First-principles data

Measurements on Se (P3121) find a smallest direct gap of 1.95 eV (at an unstated temperature). Se in P3₁21 was studied in r2SCAN+D3(BJ) (remark: doubtful: it relaxed to a cell whose proportions differ from the given one's by over 8%), where its computed direct band gap equals 1.287 eV. SiZrTa₂O₈ in P4̄m2 was studied in DFT-PBE, where its volume per atom equals 10.8 Å³ per atom.